Simulation summary

compound, space group, system, functional, remark, result, experiment
Rb₃AuI₂ (100) surface, I4/mmm, 7.6 Å thick, SOGGA, -, electron affinity 2.01 eV, -
magnesium telluride, R3m, "In(Mg) center (site 1 of 3), 1-in-21 replacement", DFT-HSE06, -, computed widest gap near the Fermi level 1.873 eV; computed gap between filled and empty levels 0.406 eV; net spin moment of the cell 1 μB; largest spin moment on one atom 0.258 μB, "undoped MgTe (zincblende, F-43m): band gap 3.4 eV (direct, low temperature)"
PuPd₂, Fd3̄m, -, DFT (LDA), -, density of states within about 0.4 eV of the Fermi level 2.304 states/eV per atom; spin polarisation near the Fermi level 79.69 %; largest spin moment on one atom 5.133 μB, -
SrLa4Pt4, I4/m, "(100) surface, 19.1 Å film", BEEF-vdW, -, work function 3.20 eV, -
ScTiO, P4/nmm, "Sn substituting for Ti, 1 in 8", DFT-r2SCAN, -, density of states within about 0.4 eV of the Fermi level 0.621 states/eV per atom, -
triiron silicide, P6₃/mmc, -, DFT (LDA), -, density of states within about 0.4 eV of the Fermi level 0.977 states/eV per atom; spin polarisation near the Fermi level -14.46 %; largest spin moment on one atom 1.916 μB, Fe3Si (Fm-3m): ordered moment 2.2 μB (for Fe)
LaCuIrGe2, I-4m2, "(100) surface, 6.3 Å film", DFT-r2SCAN, -, density of states within about 0.2 eV of the Fermi level 0.468 states/eV per atom, -
NaNpCO5, Pmn21, "neutral O vacancy (site 4 of 4), 32-atom cell", DFT-r2SCAN, -, computed gap between filled and empty levels 1.556 eV, -
strontium chromate(VI), I4₁/a, "W(Cr) center, 1-in-4 replacement", r2SCAN+rVV10, -, substitution energy -1.89 eV, -
η-carbide-type Ti₃Cu₃O, -, -, DFT-r2SCAN, -, formation energy -0.91 eV/atom, -
Rh7Pt5, C2/m, "Au substituting for Pt (next to 3 Pt and 9 Rh), 6.67% Au", DFT (LDA), -, density of states within about 0.4 eV of the Fermi level 1.587 states/eV per atom, -
La2YPt4Ga3, C222, "neutral Ga-on-Pt antisite (site 3 of 3), 30-atom cell, from the pure elements", PET-OMAD-S (machine-learned potential), doubtful, formation energy 1.21 eV, -
MgZnO2, Pna21, "(100) surface, 11.3 Å film", DFT-r2SCAN, -, mean distance to the nearest neighbour 1.920 Å; distance between the film's outermost nuclei 9.344 Å; shortest distance between two atoms 1.854 Å, -
Ba₃Hf₂ZrP₆, C2/m, -, PET-OMat-S (machine-learned potential), -, bulk modulus 73 GPa, -
triiron boride (010) surface, Pnma, 13.0 Å thick, HSE12s, doubtful, work function 3.61 eV, -
ordered W₀.₆₂₅Mo₀.₃₇₅ (101̄0) surface, R32, 10.2 Å thick, r2SCAN+SOC, doubtful: it includes the strain energy of another functional's geometry, surface energy 3.62 J/m2, -
La₂Pd₃Zn₄Al, P4̄m2, "V(Zn)× center (site 2 of 3), 30-atom supercell, referenced to the pure elements", PET-MAD-S 1.6 (machine-learned potential), -, formation energy 1.16 eV, -
ordered Sn₀.₅Ge₀.₅Sb₂Te₄, C2/m, -, r2SCAN+rVV10, -, mean spacing of the layers 13.90 Å, -
CaMg₃O₄, Pmmm, "V(O)× center (site 3 of 3), 32-atom supercell", DFT-HSE06, -, mean outward shift of the defect site's first shell of neighbours 0.024 Å; largest shift of a host atom 0.069 Å, -
MgYCu₂ (110) surface, Fm3̄m, 11.6 Å thick, DFT-PBEsol, -, work function 3.28 eV, -
Rb₂LiVS₄ (010) surface, Fddd, 9.8 Å thick, DFT (LDA), -, electron affinity 4.20 eV, -
FeCo₆Ga₅, Cmmm, -, DFT-PBEsol, -, formation energy -0.29 eV/atom, -
ZrV₃C₄ (112̄0) surface, R3̄m, 4.5 Å thick, DFT-HSE06, -, computed band gap 0.00 eV, -
YSc₂Te₄, -, "(001) surface slab, slab thickness of about 13 Å, indexed in the ordered cell, Te atoms nearest the surface replaced with Se", DFT-HSE06, -, computed band gap 0.00 eV, -